Simulation summary

CdSnAsSb in R3m, +4.5% uniaxial strain along [0001], other dimensions held by DFT-PBEsol => min. optical phonon freq. at Γ (imag. as negative) 39.18 cm⁻¹
B4N2PAs in P3m1 by hybrid DFT (HSE06) (remark: doubtful: it includes the strain energy of another functional's geometry) => formation energy -0.1 eV per atom
RuO2 in P42/mnm, +1.5% uniaxial strain along [100] by DFT (r2SCAN) => resistivity ρ at 300 K 33 micro-ohm cm [measured: unstrained RuO2 (P42/mnm): resistivity 35.2 μΩ cm (295 K)]
ordered Rb0.5K0.5TlCl2 in P2/m by PET-MAD-S 1.6 (machine-learned potential) => B_0 19 GPa
PbMnF6 in R-3 by hybrid DFT (HSE06) (remark: doubtful) => effective mass of electrons 1.04 m₀
PtGe2 in Pnnm by DFT (LDA) => atomic volume 17 A^3/atom [measured: volume 17.39 Å³/atom (diffraction)]
CoPt4Ni in P4/mmm, +2.25% uniaxial strain along [100] by DFT (r2SCAN) => average DOS within approximately ±0.2 eV of the Fermi level 0.791 states/eV per atom, near-E_F spin polarization -53.73 %, maximum atom-resolved spin moment 2.241 Bohr magnetons, elastic strain energy 6.607 meV per atom, uniaxial stress (+ tensile, − compressive) 6.277 GPa
WRuCo2 in P4/mmm by BEEF-vdW => min. optical phonon freq. at Γ (imag. as negative) 125.7 cm⁻¹
Mg2SiO4 in Cmc21, at 5 GPa by DFT (r2SCAN) => theoretical minimum vertical band gap 6.014 eV [measured: Mg2SiO4 (forsterite, Pnma) at ambient pressure: band gap 8.4 eV (single crystal)]
MgCdZnTeSe2 in Pm by r2SCAN+rVV10 => atomic volume 28 A^3/atom
ordered ZnS0.5Se0.25Te0.25 in I-42m by DFT-PBEsol => effective mass of electrons 0.13 m₀
Al3NAs2 in I-4m2, +4.5% biaxial strain in the (001) plane by evGW0@r2SCAN => theoretical energy gap 1.8 eV